Simulation summary

triclinic Pd₅Al₂ [P1̄], neutral aluminum-site vacancy, 28-atom supercell; HSE; density of states within about 0.4 eV of the Fermi level: 0.293 states/eV per atom
rhombohedral CuPtF₆ [R3̄], (101̄0) surface, slab thickness = 7.2 Å; HSE12s; calculated band gap: 1.3 eV
α-CuAlBr₄ [P4̄2c]; r²SCAN; volume: 29 Å³/atom; vs lab value: volume = 29.04 Å³/atom (293 K, diffraction)
orthorhombic AgCuS [Pnma], (1 0 0) surface, slab thickness = 4.0 Å; r²SCAN; electron affinity: 3.2 eV
orthorhombic MoPt₃ [Pmmm], nickel on the platinum site (next to 4 Mo and 8 Pt), Ni doping level: 8.33%; GGA-PBEsol; density of states within about 0.4 eV of the Fermi level: 0.808 states/eV per atom
monoclinic Y₄CoAg [C2/c], (0 0 1) surface, slab thickness = 11.6 Å; HISS; work function: 2.9 eV
tetragonal Ta₂Se [P4/nmm], rhenium on the tantalum site (14-fold site), substituted fraction x = 1/16; r²SCAN+D3(BJ); lattice constant a: 3.352 Å; lattice constant c: 9.929 Å; mean distance from the doped site to its 14 nearest neighbours: 2.987 Å; change in volume per atom: -0.491 %
cubic CaPt₄Ag [F4̄3m], indium on the silver site, substituted fraction x = 1/8; r²SCAN+SOC; substitution energy: -0.8 eV
tetragonal TiNi₅As [P4/mmm], neutral titanium-site vacancy, 28-atom supercell; N12; density of states within about 0.4 eV of the Fermi level: 0.416 states/eV per atom
rhombohedral Mg₄Pt₂PdAu [R3̄m], (101̄0) surface, slab thickness = 3.9 Å; HSE (remark: doubtful: it includes the strain energy of another functional's geometry); surface energy: 1.3 J/m2
tetragonal Ag₂Al [P4/nmm], (1 0 1) surface, slab thickness = 11.1 Å; HSE; density of states within about 0.2 eV of the Fermi level: 0.270 states/eV per atom
orthorhombic ordered GaP₀.₆As₀.₄ [Imm2], (1 0 0) surface, slab thickness = 5.9 Å; r²SCAN+D4; ionization energy: 5.5 eV
monoclinic IrSnSe [P2₁/c], arsenic on the tin site, substituted fraction x = 1/12; GGA-PBEsol; substitution energy: 0.7 eV
cubic Mg₂RuH₆ [Fm3̄m], neutral magnesium on the ruthenium site, 72 atoms per supercell, pure elements as reference; r²SCAN (remark: doubtful: it includes the strain energy of another functional's geometry); defect formation energy: 3.8 eV
hexagonal Hf₂S [P6₃/mmc], niobium on the hafnium site, substituted fraction x = 1/16; MACE-MPA-0 (machine-learned potential); substitution energy: 0.8 eV
orthorhombic In₂BiTe [Cmcm], (0 0 1) surface, slab thickness = 9.2 Å; HSE; calculated band gap: 0.0 eV
hexagonal TiCu₂ [P6₃/mmc], (101̄0) surface, slab thickness = 8.3 Å; HSE12; density of states within about 0.2 eV of the Fermi level: 0.271 states/eV per atom; spin polarisation near the Fermi level: -3.22 %; largest spin moment on one atom: 1.657 μB
tetragonal Zr₂BiO₂ [I4/mmm]; r²SCAN; volume: 16 Å³/atom
rhombohedral PtAu [R3̄m], nickel on the platinum site, substituted fraction x = 1/16; GGA-PBEsol; substitution energy: 0.3 eV
hexagonal Hf₄AlC₂Te [P6̄m2], (112̄0) surface, slab thickness = 8.4 Å; PET-OMat-S (machine-learned potential); surface energy: 1.7 J/m2
rhombohedral SrZn₃ [R3̄m], (112̄0) surface, slab thickness = 4.3 Å; r²SCAN; calculated band gap: 0.0 eV
trigonal Sc₉Ga₃O₂ [P3̄m1]; N12; density of states within about 0.4 eV of the Fermi level: 0.880 states/eV per atom
Fe14CoNi [I4/mmm]; rSCAN; net moment: 2.5 μB/atom
hexagonal ScAgGa [P6̄2m], (101̄0) surface, slab thickness = 12.8 Å; r²SCAN; surface energy: 1.4 J/m2
Mo, (001) film, about 8 Å thick, with Fe for the outermost Mo; HSE12s; net moment: 0.5 μB/atom
BeZn6S4Te3 [Cm], neutral Te vacancy (next to 2 Be and 2 Zn), 28-atom cell, from the pure elements; r²SCAN; defect formation energy: 3.4 eV
α-BiSeO₃Cl, neutral oxygen-site vacancy (site 3 of 3), 24-atom supercell; r²SCANh; calculated widest gap near the Fermi level: 3.208 eV; calculated gap between filled and empty levels: 3.208 eV
triclinic PbSnS₂ [P1], iodine on the sulfur site (site 2 of 6), substituted fraction x = 1/12; GGA-PBEsol; lattice constant a: 4.174 Å; lattice constant b: 7.260 Å; lattice constant c: 10.95 Å; mean distance from the doped site to its 6 nearest neighbours: 3.199 Å; change in volume per atom: 3.798 %
BaSrMgPd [R3m], neutral Pd-on-Sr antisite, 28-atom cell, from the pure elements; vdW-DF3-opt1 (remark: doubtful: it includes the strain energy of another functional's geometry); defect formation energy: 0.8 eV
hexagonal KPbP [P6₃mc]; HSE; energy of formation: -0.3 eV/atom
GaB4P5 [R3m], neutral Li interstitial, 30-atom cell, from the pure elements; HSE (remark: doubtful: it includes the strain energy of another functional's geometry); defect formation energy: 1.3 eV
TiPd4Au3 [C2/m], In substituting for Au (next to 4 Au and 8 Pd), 1 in 12; DFT-LDA (remark: doubtful: it includes the strain energy of another functional's geometry); substitution energy: -1.2 eV